| Crystal | Symmetry | Case | observed | Method | Remark | Result |
|---|---|---|---|---|---|---|
| layered hexagonal GaN (held flat) where O fills 6.25% of the anion sites and compensating vacancies fill 2.08% of the cation sites | - | unstrained Ga$_{47}$N$_{45}$O$_{3}$ supercell | - | DFT-LDA | not checked against measurements | a lattice parameter 3.282 Å; c 4.643 Å |
| rock salt ZnO with Cd on 8.33% of the cation sites | - | stress-free, one quasi-random Zn44Cd4O48 cell | - | r²SCAN | not checked against measurements | a lattice parameter 4.309 Å |
| (Al, Mo) co-doped anatase TiO$_{2}$ (2 Al_Ti + 1 Mo_Ti in 16 f.u.) | - | lowest-energy arrangement identified, zero stress, space group P-4m2, ideal anatase cell setting with a ≤ b | - | GGA-PBEsol | not checked against measurements | unit cell parameter a 3.757 Å; lattice constant b 3.757 Å; lattice constant c 9.534 Å; volume per f.u. 33.64 Å^3 |
| rock salt AlN with O on 6.25% of the anion sites and compensating vacancies on 2.08% of the cation sites | - | stress-free, Al47N45O3 cell | - | DFT-LDA | not checked against measurements | a lattice parameter 4.007 Å |
| polar orthorhombic Hf$_{0.5}$Zr$_{0.5}$O$_{2}$ whose cation sites are 3.12% Y and 3.12% Ga, with 1.56% of the O sites vacant to compensate | - | fully relaxed, single Hf$_{15}$Zr$_{15}$YGaO$_{63}$ SQS | - | HSE | not checked against measurements | a lattice parameter 5.253 Å; b 5.052 Å; c 5.084 Å |
| anatase TiO2 with 1 Zn for Ti and 1 W for Ti in 8 formula units | - | lowest arrangement found, stress-free, space group P-42m, the ideal anatase cell's axes a ≤ b | - | GGA-PBEsol | not checked against measurements | unit cell parameter a 3.774 Å; lattice constant b 3.774 Å; lattice constant c 9.746 Å; volume per f.u. 34.71 Å^3 |
| rs-Al$_{0.67}$Sc$_{0.33}$N with 2.08 cation% Y | - | fully relaxed, single Al$_{31}$Sc$_{16}$YN$_{48}$ SQS | - | r2SCAN+rVV10 | not checked against measurements | a lattice parameter 4.236 Å |
| Ca and Hf co-doped wurtzite GaN (16.7% and 16.7% of cation sites, respectively) | - | (0001) layer biaxially strained by +2%, one Ga$_{32}$Ca$_{8}$Hf$_{8}$N$_{48}$ quasirandom cell, no configurational averaging | - | r²SCAN | not checked against measurements | a lattice parameter 3.422 Å; c 5.197 Å |
| HfP$_{2}$ | Pnma, orthorhombic | short axis b, intermediate axis a, long axis c | a = 6.48, b = 3.51, c = 8.69 Å (orthorhombic PbCl2-type, single crystal, 300 K, Pnma setting, single-crystal x-ray diffraction, on the paper's own axes) | r²SCAN | - | unit-cell parameter a 6.477 Å; lattice constant b 3.506 Å; lattice constant c 8.671 Å |
| polar orthorhombic (Pca21) HfO2 with Gd on 3.12% of the cation sites and Ta on 3.12% of the cation sites | - | stress-free, one quasi-random Hf30GdTaO64 cell | - | GGA-PBEsol | not checked against measurements | a lattice parameter 5.235 Å; b 5.026 Å; c 5.050 Å |
| sphalerite-type Al$_{0.75}$Sc$_{0.25}$N with Gd occupying 4.17% of the cation sublattice | - | fully relaxed, single Al$_{34}$Sc$_{12}$Gd$_{2}$N$_{48}$ SQS | - | r2SCAN+rVV10 | not checked against measurements | a lattice parameter 4.529 Å |
| polar orthorhombic Hf$_{0.5}$Zr$_{0.5}$O$_{2}$ whose cation sites are 12.5% Gd and 6.25% Si, with 3.12% of the O sites vacant to compensate | - | fully relaxed, single Hf$_{13}$Zr$_{13}$Gd$_{4}$Si$_{2}$O$_{62}$ SQS | - | DFT-LDA | not checked against measurements; a more distorted form of the stress-free polar phase is lower | a lattice parameter 5.189 Å; b 5.041 Å; c 5.063 Å |